First-principles data

TaNb2VO10 (P-4), -3.6% biaxial strain in the (001) plane
functional: DFT-PBEsol
atomic volume: 12.8 Å3/atom

PdNi (R-3m), +1% biaxial strain in the (0001) plane
functional: MACE-MPA-0 (machine-learned potential)
atomic volume: 13.6 Å3/atom

Al2NP (P3m1)
functional: DFT-r2SCAN
atomic volume: 14.9 Å3/atom

ordered TiSi0.5Ge0.5 (No. 187), -1% (11-20) biaxial strain
functional: DFT-PBEsol
atomic volume: 16.8 Å3/atom

wurtzite cadmium selenide (No. 186)
functional: MACE-MPA-0 (machine-learned potential)
atomic volume: 30.3 Å3/atom
experiment: volume = 28.05 Å³/atom (diffraction)

CrAuO2 (No. 166), 10 GPa
functional: DFT-PBEsol
atomic volume: 11.2 Å3/atom

ordered In0.5Ga0.5As0.5Sb0.5 (No. 160), +1.5% axial strain in the [11-20] direction
functional: PET-MAD-S 1.6 (machine-learned potential)
atomic volume: 28.8 Å3/atom

NiCu5 (No. 12), +1% (001) biaxial strain
functional: DFT-r2SCAN
atomic volume: 11.4 Å3/atom

In2Al4N3Sb3 (P3m1), at 2 GPa
functional: rVV10+SOC
atomic volume: 19.1 Å3/atom

Ba2HgH6 (No. 139)
functional: DFT-r2SCAN
atomic volume: 15.0 Å3/atom

TiTaWN3 (No. 6)
functional: rev-vdW-DF2
atomic volume: 10.1 Å3/atom

HfGeN2 (No. 12)
functional: DFT-PBEsol
atomic volume: 12.3 Å3/atom

SnGe2 (No. 139)
functional: MACE-MPA-0 (machine-learned potential)
remark: doubtful: it relaxed to a cell whose proportions differ from the given one's by over 8%
atomic volume: 22.3 Å3/atom

ordered Ge0.25Si0.75O2 (No. 5), +2% (100) biaxial strain
functional: PET-OMat-S+D3(BJ) (machine-learned potential)
atomic volume: 14.5 Å3/atom

tantala (No. 65)
functional: DFT-PBE
atomic volume: 14.1 Å3/atom
experiment: Ta2O5 (Pmmm): volume = 12.73 Å³/atom (diffraction)

InGa2Al3N6 (Pm)
functional: DFT-PBEsol
atomic volume: 11.5 Å3/atom

Br2Cl3F3 (No. 8), -1.2% axial strain in the [010] direction
functional: PET-MAD-S 1.6+D3(BJ) (machine-learned potential)
atomic volume: 20.7 Å3/atom

ordered CoAuIn1.5Al1.5 (No. 6), +1.2% (001) biaxial strain
functional: MACE-MPA-0 (machine-learned potential)
atomic volume: 18.1 Å3/atom

cubic Sb2Pb2O7
functional: SevenNet-0 (machine-learned potential)
atomic volume: 14.5 Å3/atom
experiment: volume = 12.78 Å³/atom (diffraction)

LuYO3 (No. 194)
functional: PET-OMAD-S (machine-learned potential)
atomic volume: 14.8 Å3/atom

MoNb7N8 (No. 10)
functional: PET-OMat-S (machine-learned potential)
atomic volume: 11.0 Å3/atom

LiFePO4 (Fdd2), spins alternating (001) planes
functional: DFT-PBE
atomic volume: 10.7 Å3/atom
experiment: LiFePO4 (Pnma): volume = 10.39 Å³/atom (293 K, diffraction)

ordered Cd0.2Zn0.8S0.2Se0.8 (No. 160), -0.75% axial strain in the [0001] direction
functional: PET-OMAD-S (machine-learned potential)
atomic volume: 22.7 Å3/atom

Ba2ZrPbO6 (No. 225)
functional: MACE-MPA-0+D3(BJ) (machine-learned potential)
atomic volume: 15.6 Å3/atom

HfSeTe (No. 186)
functional: DFT (LDA)
atomic volume: 25.9 Å3/atom

InGaO3 (No. 161)
functional: PET-MAD-S 1.6 (machine-learned potential)
atomic volume: 11.0 Å3/atom
experiment: InGaO3 (P63/mmc): volume = 11.42 Å³/atom (diffraction)

ordered Ge0.5625Si0.4375 (No. 6), +2.4% (100) biaxial strain
functional: GFN1-xTB (tight binding)
atomic volume: 23.9 Å3/atom

Ni3Sn4 (No. 12)
functional: r2SCAN+SOC
atomic volume: 17.7 Å3/atom
experiment: volume = 17.86 Å³/atom (diffraction)

Sn2CSi5 (No. 35), -1% axial strain in the [100] direction
functional: DFT-PBEsol
atomic volume: 20.1 Å3/atom

Zr3Mo2N5 (No. 166), -1.5% (0001) biaxial strain
functional: DFT-PBEsol
atomic volume: 10.8 Å3/atom

ordered Cd0.5Hg0.5S (No. 166)
functional: MACE-MPA-0 (machine-learned potential)
atomic volume: 21.5 Å3/atom

BaSrHfNbO6 (No. 131)
functional: MACE-MPA-0 (machine-learned potential)
atomic volume: 14.3 Å3/atom